First-principles data

Task: estimate the r2SCAN result for the TaWN<sub>2</sub>(11-20) surface (P-6m2, no. 187) (5.8 Å film).
Answer: work function 4.6 eV

Task: estimate the PBE result for the MnFeNi<sub>2</sub>(100) surface (I-4m2, no. 119) (3.6 Å film).
Answer: surface energy 1.9 J/m2

Experimentally, Na2PdC2 (P-3m1) has a smallest direct gap of 2.09 eV (powder, diffuse reflectance).
Task: estimate the PBEsol result for Na2PdC2 (P-3m1).
Answer: theoretical band gap 0.7 eV

Q: What does rev-vdW-DF2 give for substitutional Sb on the Pt site (Sb<sub>Pt</sub>) in TiPtS<sub>2</sub>Se<sub>2</sub> (P-3m1, no. 164) (1 in 4) (remark: doubtful)?
A: The density of states within about 0.4 eV of the Fermi level is 0.306 states/eV per atom.

Task: estimate the r2SCAN result for a neutral vacancy on the O sublattice (V<sub>O</sub>) (4-fold site) in A-type La<sub>2</sub>O<sub>3</sub> (30-atom cell, O-rich).
Answer: defect formation energy 6.9 eV

Q: What does MS2 give for K<sub>4</sub>ZnPAs (R3m, no. 160)?
A: The theoretical smallest direct gap is 1.322 eV.

Q: What does SevenNet-0 (machine-learned potential) give for the (100) surface of β-MnO2 (P42/mnm) (8.9 Å film) (remark: not the ground state)?
A: The surface energy is 1.0 J/m2.

Q: What does rev-vdW-DF2 give for a neutral Ga vacancy in Zr2GaBiTe2 (P-4m2) (24-atom cell) (remark: doubtful)?
A: The density of states within about 0.4 eV of the Fermi level is 0.367 states/eV per atom.

Task: estimate the PBEsol result for the Pb<sub>3</sub>S<sub>2</sub>Se(001) surface (Immm, no. 71) (6.3 Å film).
Answer: mean distance to the nearest neighbour 2.918 Å, distance between the film's outermost nuclei 4.136 Å and shortest distance between two atoms 2.883 Å

Q: What does PBE give for a neutral Se vacancy (site 2 of 3) in Zn2SSe (P3m1) (36-atom cell, from the pure elements)?
A: The defect formation energy is 3.3 eV.

Q: What does PBE give for a neutral B interstitial (B<sub>i</sub>) in BaB<sub>2</sub>S<sub>4</sub> (Cc, no. 9) (28-atom cell, from the pure elements) (remark: doubtful: it includes the strain energy of another functional's geometry)?
A: The defect formation energy is 2.7 eV.

Task: estimate the PET-OMat-S+D3(BJ) (machine-learned potential) result for substitutional As on the Se site (As<sub>Se</sub>) (site 1 of 4) in Mo<sub>4</sub>Se<sub>4</sub>TeS<sub>3</sub> (Cm, no. 8) (1 in 8).
Answer: substitution energy 1.1 eV

Task: estimate the HSE06 result for GeSi<sub>2</sub>N<sub>4</sub> (P2<sub>1</sub>/m, no. 11).
Answer: theoretical band gap 5.3 eV

Q: What does PBE give for the ordered W<sub>0.5</sub>Mo<sub>0.5</sub>N(110) surface (I4mm, no. 107) (4.0 Å film)?
A: The work function is 3.6 eV.

Q: What does WC give for InAlO3 (P63/mmc)?
A: The theoretical widest gap near the Fermi level is 2.296 eV and the theoretical gap between filled and empty levels is 2.296 eV.

Q: What does PBEsol give for Li2ZnGeO4 (C2/m)?
A: The shortest distance between two atoms is 1.888 Å.

Task: estimate the PBE result for an isolated sheet of CoI<sub>2</sub>.
Answer: largest spin moment on one atom 2.285 μB, density of states within about 0.4 eV of the Fermi level 1.065 states/eV per atom and spin polarisation near the Fermi level -40.89 %

Q: What does PBEsol give for the dhcp Ag(0001) surface (16.3 Å film)?
A: The density of states within about 0.2 eV of the Fermi level is 0.291 states/eV per atom.

Q: What does r2SCAN give for the (010) surface of SnS (Pnma) (8.0 Å film) (remark: doubtful: it includes the strain energy of another functional's geometry)?
A: The surface energy is 0.4 J/m2.

Task: estimate the PBEsol result for P substituting for S (next to 3 Sn) in ZrSn3S8 (R-3m) (1 in 16).
Answer: substitution energy 2.0 eV

Task: estimate the RPBE result for a neutral P antisite on the Ga site (P<sub>Ga</sub>) in InGaPAs (I2<sub>1</sub>2<sub>1</sub>2<sub>1</sub>, no. 24) (32-atom cell, from the pure elements) (remark: doubtful: it includes the strain energy of another functional's geometry).
Answer: defect formation energy 2.3 eV

Task: estimate the PBEsol result for the Fe<sub>4</sub>Ni(001) surface (I4/mmm, no. 139) (21.3 Å film).
Answer: net moment 2.3 μB/atom

Q: What does rVV10 give for substitutional Ti on the Sb site (Ti<sub>Sb</sub>) (site 2 of 2) in GeBi<sub>2</sub>Sb<sub>2</sub>Se<sub>7</sub> (P3m1, no. 156) (1 in 6)?
A: The lattice constant a is 4.143 Å, the lattice constant c is 22.47 Å, the mean distance from the doped site to its 6 nearest neighbours is 2.691 Å and the change in volume per atom is -1.320 %.

Q: What does PBEsol give for the CdHg<sub>2</sub>Te<sub>3</sub>(010) surface (Imm2, no. 44) (6.9 Å film)?
A: The electron affinity is 4.1 eV.